Ta2NbCo9 in P-3m1 (-1.5% uniaxial strain along [11-20]) was studied in r2SCAN, where its a-axis lattice constant equals 5.092 Å, its c lattice constant equals 6.257 Å, its mass density equals 11.76 g cm⁻³, its average nearest-neighbor distance ⟨dNN⟩ equals 2.508 Å, its d_min(Nb–first shell) equals 2.509 Å and its distance from Nb to its farthest first-shell neighbor equals 2.549 Å. Within PBE, Al4NiCoRu2 in R-3m is found to have an a-axis lattice constant of 4.158 Å, a c lattice constant of 20.35 Å, a mass density of 6.992 g cm⁻³, an average nearest-neighbor distance ⟨dNN⟩ of 2.527 Å, a d_min(Co–first shell) of 2.512 Å and a distance from Co to its farthest first-shell neighbor of 2.536 Å. Fe2SbTe in P-6m2 (-1.6% uniaxial deformation along [0001]) was studied in PBEsol, where its a-axis lattice constant equals 3.988 Å, its c lattice constant equals 4.857 Å, its mass density equals 8.961 g cm⁻³, its average nearest-neighbor distance ⟨dNN⟩ equals 2.514 Å, its d_min(Sb–first shell) equals 2.604 Å and its distance from Sb to its farthest first-shell neighbor equals 2.604 Å. Within PBE, TiZr2SiO8 in Cmmm (-3% uniaxial deformation along [100]) is found to have an a-axis lattice constant of 6.360 Å, a b lattice parameter of 6.641 Å, a c lattice constant of 6.236 Å, a mass density of 4.872 g cm⁻³, an average nearest-neighbor distance ⟨dNN⟩ of 1.882 Å and a d_min(Si–first shell) of 1.770 Å. Sn2NaAs2 in R-3m was studied in PBEsol, where its a-axis lattice constant equals 4.007 Å, its c lattice constant equals 27.46 Å, its mass density equals 5.351 g cm⁻³ and its average nearest-neighbor distance ⟨dNN⟩ equals 2.764 Å. As measured, it has a = 4.004, c = 27.594 Å (trigonal layered, SnAs bilayers, hexagonal setting, powder XRD). GeSiCSn in P3m1 (-1.6% uniaxial deformation along [11-20]) was studied in PBE, where its a-axis lattice constant equals 3.749 Å, its c lattice constant equals 6.253 Å, its mass density equals 5.104 g cm⁻³, its average nearest-neighbor distance ⟨dNN⟩ equals 2.114 Å, its d_min(C–first shell) equals 1.918 Å and its distance from C to its farthest first-shell neighbor equals 1.918 Å. Within r2SCAN, ZnTe in F-43m is found to have an a-axis lattice constant of 6.115 Å, a mass density of 5.605 g cm⁻³ and an average nearest-neighbor distance ⟨dNN⟩ of 2.648 Å. As measured, it has a = 6.1 Å (bulk) and a density of 5.7 g/cm³ (zincblende). SnWO5 in Pmn21 (+2.4% uniaxial strain along [001]) was studied in PBE, where its a-axis lattice constant equals 3.785 Å, its b lattice parameter equals 3.876 Å, its c lattice constant equals 13.99 Å, its mass density equals 6.190 g cm⁻³, its average nearest-neighbor distance ⟨dNN⟩ equals 1.903 Å and its d_min(W–first shell) equals 1.793 Å. ordered Ge0.125Si0.875 in R3 (under biaxial strain of +0.8% in the (0001) plane) was studied in PBEsol, where its a-axis lattice constant equals 9.470 Å, its c lattice constant equals 5.715 Å, its mass density equals 3.022 g cm⁻³, its average nearest-neighbor distance ⟨dNN⟩ equals 2.354 Å, its d_min(Si–first shell) equals 2.339 Å and its distance from Si to its farthest first-shell neighbor equals 2.434 Å. ordered Ba0.5Sr0.5TiO3 in P4mm (under biaxial strain of +0.8% in the (001) plane) was studied in PBE, where its a-axis lattice constant equals 5.655 Å, its c lattice constant equals 4.034 Å, its mass density equals 5.364 g cm⁻³, its average nearest-neighbor distance ⟨dNN⟩ equals 2.091 Å, its d_min(O–first shell) equals 1.843 Å and its distance from O to its farthest first-shell neighbor equals 2.005 Å. Within r2SCAN, ordered Hg0.5Zn0.5S in Cm (under biaxial strain of +1.6% in the (001) plane) is found to have an a-axis lattice constant of 13.48 Å, a b lattice parameter of 4.028 Å, a c lattice constant of 11.20 Å, a mass density of 5.992 g cm⁻³, an average nearest-neighbor distance ⟨dNN⟩ of 2.399 Å and a d_min(Hg–first shell) of 2.550 Å. Ni2PtCoSi4 in Pm (+1% uniaxial deformation along [001]) was studied in r2SCAN, where its a-axis lattice constant equals 5.179 Å, its b lattice parameter equals 3.349 Å, its c lattice constant equals 5.843 Å, its mass density equals 7.927 g cm⁻³, its average nearest-neighbor distance ⟨dNN⟩ equals 2.297 Å and its d_min(Ni–first shell) equals 2.241 Å.